With HSE06@PBE, we obtain for GaAlBSb3 (C2221) a calculated energy band gap of 0.99 eV.
Calculations on C14 Laves phase CaLi2 (P63/mmc) with PBEsol yield a calculated energy band gap of 0.00 eV.
Calculations on trigonal TiMo₃CN₃ (P3m1, #156) (-0.8% (0001) biaxial strain) with LAK yield a calculated energy band gap of 0.00 eV.
With LDA, we obtain for monoclinic In₄As₃Sb (Cm, #8) (biaxially strained by +2% in the (001) plane, cell otherwise fixed) a calculated energy band gap of 0.00 eV.
Calculations on CdHgSSe (Pmm2) with RPBE yield a calculated energy band gap of 0.00 eV.
Calculations on CaHBO3 (P21/c) with HSE06@PBE yield a calculated energy band gap of 6.67 eV.
With LAK, we obtain for Zr2Al3C4 (P63/mmc) a calculated energy band gap of 0.00 eV.
Calculations on orthorhombic InAlPSb (Pmm2, #25) with GW (G₀W₀@PBEsol) yield a calculated energy band gap of 0.59 eV.
Calculations on zinc blende GaP (under 4 GPa) with HSE06@PBE yield a calculated energy band gap of 2.25 eV. Experiment gives GaP (F-43m) at ambient pressure a band gap of 2.26 eV (approximate).
Calculations on cubic BaZrO3 (Pm-3m) (on the lattice of PbZrO3) with LDA yield a calculated energy band gap of 3.19 eV. Experimentally, unstrained BaZrO3 (Pm-3m) has a band gap of 5.1 eV (powder, UV-vis diffuse reflectance).
Calculations on TaZrN2 (P3m1) (at 6 GPa) with optB88-vdW yield a calculated energy band gap of 0.00 eV.
Calculations on rhombohedral GeSiN₂ (R3m, #160) (-2% (0001) biaxial strain) with LDA yield a calculated energy band gap of 1.67 eV.